First-principles data

BaMn2P2 (I4/mmm) by RPBE → bulk modulus 48 GPa
face-centered cubic Sr by BEEF-vdW → bulk modulus 10 GPa [lab value: bulk modulus 11.83 GPa (isothermal, piston-cylinder compression)]
Nb2CAs MAX phase (P63/mmc) by SCAN → bulk modulus 217 GPa [lab value: bulk modulus 224 GPa (MAX phase)]
rock-salt ZrN by HSEsol → bulk modulus 289 GPa [lab value: bulk modulus 249 GPa (cubic rocksalt)]
cubic Fe3O4 by LDA → bulk modulus 159 GPa [lab value: bulk modulus 183 GPa (magnetite (spinel), 298 K, isothermal, K' fixed at 4.0, X-ray diffraction)]
δ′-Al3Li by r2SCAN0 → bulk modulus 72 GPa
sillenite Bi12SiO20 by rev-vdW-DF2 → bulk modulus 61 GPa [lab value: bulk modulus 63 GPa (powder, synchrotron X-ray diffraction under pressure)]
NaCl-type YSb by SCAN → bulk modulus 61 GPa [lab value: bulk modulus 58 GPa (synchrotron powder X-ray diffraction under pressure)]
NbRh3 (Pm-3m) by AM05 → bulk modulus 284 GPa
geikielite (MgTiO3) (R-3) by r2SCAN → bulk modulus 179 GPa [lab value: bulk modulus 161 GPa (single crystal, high-pressure single-crystal X-ray diffraction)]
scheelite-type BaMoO4 (I41/a) by BEEF-vdW, under hydrostatic pressure → bulk modulus 51 GPa [lab value: bulk modulus 56 GPa (scheelite, high-pressure synchrotron powder X-ray diffraction)]
1T-VSe2 (P-3m1) by PBE+D3, Reuss's bound, as under hydrostatic pressure → bulk modulus 40 GPa [lab value: bulk modulus 46.5 GPa (1T trigonal, 300 K, high-pressure powder x-ray diffraction)]
perovskite SnCaO3 by vdW-DF3-opt2 → bulk modulus 153 GPa [lab value: bulk modulus 163 GPa (GdFeO3-type perovskite, isothermal, from high-pressure compression)]
half-Heusler SnNiHf (F-43m, cubic) by r2SCAN → bulk modulus 138 GPa
B2 FeTi by optB86b-vdW → bulk modulus 203 GPa
gamma′-AlNi3 (Pm-3m, cubic) by r2SCAN+D3 → bulk modulus 211 GPa [lab value: bulk modulus 173.9 GPa (L1_2)]
YbTe (Fm-3m) by r2SCAN+rVV10 → bulk modulus 45 GPa [lab value: bulk modulus 46 GPa]
skutterudite RhSb3 by LAK → bulk modulus 80 GPa [lab value: bulk modulus 95 GPa (skutterudite, powder, 298 K, Birch fit below 10 GPa, B0' fixed at 6, high-pressure XRD)]
CaCu5-type Ni5La by rVV10 → bulk modulus 136 GPa [lab value: bulk modulus 137.4 GPa (ultrasound)]
ZnSO4·7H2O (P212121) by PBE → bulk modulus 24 GPa
scheelite-type WBaO4 by PBE+D3, under hydrostatic pressure → bulk modulus 60 GPa [lab value: bulk modulus 52 GPa (scheelite, 300 K, powder x-ray diffraction under pressure)]
HgCs2Cl4 (Pnma, orthorhombic) by vdW-DF3-opt2 → bulk modulus 13 GPa
EuF2 (Fm-3m, cubic) by r2SCAN+D4 → bulk modulus 78 GPa [lab value: bulk modulus 64.4 GPa (fluorite, single crystal, 300 K, adiabatic, from single-crystal constants, ultrasonic pulse)]
B2 TiNi (Pm-3m) by MS2 → bulk modulus 167 GPa [lab value: bulk modulus 140 GPa (B2)]